{"formula": "ordered MgPbS0.5Se1.5", "sg": "P1, no. 1", "case": "Se_{S} (q = 0) defect (next to 2 Mg and 4 Pb), supercell size: 32 atoms", "xc": "DFT-LDA", "theoretical largest spacing between adjacent energy levels near the Fermi level [eV]": 0.696, "theoretical HOMO-LUMO energy gap ΔEHL [eV]": 0.696}
{"formula": "ZnSnS3", "sg": "R3c", "case": "neutral Zn-on-Sn antisite, 30-atom cell", "xc": "hybrid DFT (HSE06)", "remark": "doubtful", "theoretical largest spacing between adjacent energy levels near the Fermi level [eV]": 0.776, "net μ_spin per cell [μB]": 2, "maximum local spin moment [μB]": 0.198}
{"formula": "HfZr3O8", "sg": "Pmm2", "case": "neutral Zr interstitial, 24-atom cell", "xc": "HSE06@PBE", "theoretical largest spacing between adjacent energy levels near the Fermi level [eV]": 3.366, "theoretical HOMO-LUMO energy gap ΔEHL [eV]": 1.317}
{"formula": "kieserite-type MgH2SeO5", "case": "Se_{Mg} (q = 0) defect, supercell size: 36 atoms", "xc": "HSE06@PBE", "remark": "doubtful", "theoretical largest spacing between adjacent energy levels near the Fermi level [eV]": 3.021}
{"formula": "ordered In0.5Al0.5P", "sg": "P3m1, no. 156", "xc": "DFT (PBEsol)", "theoretical largest spacing between adjacent energy levels near the Fermi level [eV]": 1.378, "theoretical HOMO-LUMO energy gap ΔEHL [eV]": 1.378, "experimental value": "In0.5Al0.5P (zincblende random alloy, F-43m): smallest direct gap 2.6 eV (film, low-temperature optical absorption)"}
{"formula": "Mg2Zn5O7", "sg": "R3m", "case": "Y substituting for Mg (site 2 of 2), 1 in 6", "xc": "r2SCAN+rVV10", "theoretical largest spacing between adjacent energy levels near the Fermi level [eV]": 1.039, "theoretical HOMO-LUMO energy gap ΔEHL [eV]": 0.000}
{"formula": "ordered LaTa0.5Nb0.5O4", "sg": "P2, no. 3", "xc": "HSE06@PBE", "theoretical largest spacing between adjacent energy levels near the Fermi level [eV]": 5.524, "theoretical HOMO-LUMO energy gap ΔEHL [eV]": 5.524}
{"formula": "InAl3O6", "sg": "R3", "case": "Pb substituting for Al (site 3 of 3), 1 in 12", "xc": "hybrid DFT (HSE06)", "theoretical largest spacing between adjacent energy levels near the Fermi level [eV]": 2.228, "theoretical HOMO-LUMO energy gap ΔEHL [eV]": 0.886, "net μ_spin per cell [μB]": 0.988, "maximum local spin moment [μB]": 0.242}
{"formula": "ordered AlAs0.75P0.25", "sg": "P-43m, no. 215", "case": "Pb_{Al} defect, 1 of 16 replaced", "xc": "DFT (r2SCAN)", "theoretical largest spacing between adjacent energy levels near the Fermi level [eV]": 0.941, "theoretical HOMO-LUMO energy gap ΔEHL [eV]": 0.000}
{"formula": "ordered Hf0.5Zr0.5O2", "sg": "I-4m2, no. 119", "xc": "hybrid DFT (HSE06)", "theoretical largest spacing between adjacent energy levels near the Fermi level [eV]": 5.727, "theoretical HOMO-LUMO energy gap ΔEHL [eV]": 5.727}
{"formula": "S", "sg": "P3_221, no. 154", "xc": "DFT (PBE)", "theoretical largest spacing between adjacent energy levels near the Fermi level [eV]": 2.356, "theoretical HOMO-LUMO energy gap ΔEHL [eV]": 2.356, "experimental value": "S (Fddd): band gap 2.65 eV (direct)"}
{"formula": "wurtzite AlAs", "sg": "P6_3mc, no. 186", "case": "P_{As} defect, 1 of 24 replaced", "xc": "hybrid DFT (HSE06)", "theoretical largest spacing between adjacent energy levels near the Fermi level [eV]": 2.454, "theoretical HOMO-LUMO energy gap ΔEHL [eV]": 2.454, "experimental value": "undoped AlAs (zinc blende, F-43m): band gap 2.15 eV (300 K, indirect)"}
{"formula": "HfSiC2", "sg": "R3m, no. 160", "case": "Vac_{Si} (q = 0) defect, supercell size: 28 atoms", "xc": "DFT-LDA", "theoretical largest spacing between adjacent energy levels near the Fermi level [eV]": 0.906, "theoretical HOMO-LUMO energy gap ΔEHL [eV]": 0.000}
{"formula": "AlBN2", "sg": "Pmc2_1, no. 26", "xc": "PBE+rVV10L", "theoretical largest spacing between adjacent energy levels near the Fermi level [eV]": 3.999, "theoretical HOMO-LUMO energy gap ΔEHL [eV]": 3.999}
{"formula": "ordered MoS1.5Se0.5", "sg": "R3m, no. 160", "case": "Ga_{Mo} defect (next to 6 S), 1 of 8 replaced", "xc": "r2SCAN+rVV10", "theoretical largest spacing between adjacent energy levels near the Fermi level [eV]": 0.724, "theoretical HOMO-LUMO energy gap ΔEHL [eV]": 0.000, "experimental value": "MoS1.5Se0.5 (alloy, P63/mmc): optical gap 1.79 eV (1 layer, photoluminescence)"}
{"formula": "Zn3S2Se", "sg": "R3m, no. 160", "case": "Cl_{S} defect (site 2 of 4), 25% Cl substitution", "xc": "DFT (r2SCAN)", "theoretical largest spacing between adjacent energy levels near the Fermi level [eV]": 0.661, "theoretical HOMO-LUMO energy gap ΔEHL [eV]": 0.000}
{"formula": "ordered Hf0.75Zr0.25O2", "sg": "I-42m, no. 121", "case": "Bi_{Hf} defect (site 1 of 2), 1 of 6 replaced", "xc": "mBJ", "theoretical largest spacing between adjacent energy levels near the Fermi level [eV]": 3.466, "theoretical HOMO-LUMO energy gap ΔEHL [eV]": 0.674}
{"formula": "LiCl", "sg": "Immm, no. 71", "case": "Vac_{Cl} (q = 0) defect, (110)-oriented, in-plane biaxial strain of +1.6%, supercell size 32 atoms", "xc": "DFT (PBEsol)", "theoretical largest spacing between adjacent energy levels near the Fermi level [eV]": 3.962, "theoretical HOMO-LUMO energy gap ΔEHL [eV]": 1.018, "experimental value": "undoped LiCl (rock-salt, Fm-3m): band gap 9.5 eV (approximate)"}
{"formula": "MgZnSiO4", "sg": "Imma, no. 74", "xc": "HSEsol", "theoretical largest spacing between adjacent energy levels near the Fermi level [eV]": 4.646, "theoretical HOMO-LUMO energy gap ΔEHL [eV]": 4.646}
{"formula": "CsFeS2", "sg": "Imm2", "case": "N substituting for S (6-fold site), 1 in 16", "xc": "B3LYP", "remark": "doubtful", "theoretical largest spacing between adjacent energy levels near the Fermi level [eV]": 1.361}
{"formula": "GeSb2Se2Te2", "sg": "R3m", "case": "neutral Te vacancy (3-fold site), 28-atom cell", "xc": "PBE0@PBE", "theoretical largest spacing between adjacent energy levels near the Fermi level [eV]": 0.918, "theoretical HOMO-LUMO energy gap ΔEHL [eV]": 0.918}
{"formula": "ZrGeO4", "sg": "Pmn2_1, no. 31", "case": "Bi_{Zr} defect, 1 of 4 replaced", "xc": "DFT (r2SCAN)", "remark": "doubtful", "theoretical largest spacing between adjacent energy levels near the Fermi level [eV]": 1.472}
{"formula": "Ge3Si3N8", "sg": "Pm", "case": "C substituting for N (site 1 of 8), 12.5% C", "xc": "DFT (PBEsol)", "theoretical largest spacing between adjacent energy levels near the Fermi level [eV]": 1.600, "theoretical HOMO-LUMO energy gap ΔEHL [eV]": 0.000}
{"formula": "BeHgZn2Te4", "sg": "Pm", "case": "neutral Te interstitial, 32-atom cell", "xc": "HSE06@PBE", "theoretical largest spacing between adjacent energy levels near the Fermi level [eV]": 1.645, "theoretical HOMO-LUMO energy gap ΔEHL [eV]": 1.645}
{"formula": "ordered ZnSe0.5Te0.5", "sg": "P3m1, no. 156", "case": "Vac_{Te} (q = 0) defect (site 2 of 3), supercell size: 36 atoms", "xc": "hybrid DFT (HSE06)", "theoretical largest spacing between adjacent energy levels near the Fermi level [eV]": 1.566, "theoretical HOMO-LUMO energy gap ΔEHL [eV]": 1.566, "experimental value": "undoped ZnSe0.5Te0.5 (alloy, F-43m): band gap 2.3 eV"}
{"formula": "LaYO3", "sg": "P3m1", "xc": "PBE0@PBE", "theoretical largest spacing between adjacent energy levels near the Fermi level [eV]": 6.585, "theoretical HOMO-LUMO energy gap ΔEHL [eV]": 6.585}
{"formula": "SrTaNO2", "sg": "C2/m, no. 12", "case": "Vac_{O} (q = 0) defect (site 4 of 4), supercell size: 40 atoms", "xc": "DFT (PBEsol)", "remark": "doubtful: the moment doesn't fit the electron count, so bands are partly filled on this k-mesh", "theoretical largest spacing between adjacent energy levels near the Fermi level [eV]": 0.736, "theoretical HOMO-LUMO energy gap ΔEHL [eV]": 0.000, "experimental value": "undoped SrTaNO2 (I4/mcm): band gap 2.1 eV"}
{"formula": "Ge3Si5", "sg": "Pm", "xc": "HSE06@PBE", "theoretical largest spacing between adjacent energy levels near the Fermi level [eV]": 0.985, "theoretical HOMO-LUMO energy gap ΔEHL [eV]": 0.985}
{"formula": "Ba2CaWS6", "sg": "I4/m, no. 87", "case": "La_{Ba} defect, 1 of 6 replaced", "xc": "DFT (r2SCAN)", "remark": "doubtful: the moment doesn't fit the electron count, so bands are partly filled on this k-mesh", "theoretical largest spacing between adjacent energy levels near the Fermi level [eV]": 0.609, "theoretical HOMO-LUMO energy gap ΔEHL [eV]": 0.000}
{"formula": "Sc3Al2N5", "sg": "R-3m", "case": "neutral Al-on-Sc antisite (site 2 of 2), 40-atom cell", "xc": "AM05", "theoretical largest spacing between adjacent energy levels near the Fermi level [eV]": 0.590, "theoretical HOMO-LUMO energy gap ΔEHL [eV]": 0.590}
{"formula": "K2PtCl4", "sg": "P4/mmm", "case": "S substituting for Cl, 1 in 16", "xc": "DFT (PBE)", "theoretical largest spacing between adjacent energy levels near the Fermi level [eV]": 1.104, "theoretical HOMO-LUMO energy gap ΔEHL [eV]": 0.281}
{"formula": "ScAl3O6", "sg": "Cm, no. 8", "xc": "HSE03", "theoretical largest spacing between adjacent energy levels near the Fermi level [eV]": 5.981, "theoretical HOMO-LUMO energy gap ΔEHL [eV]": 5.981}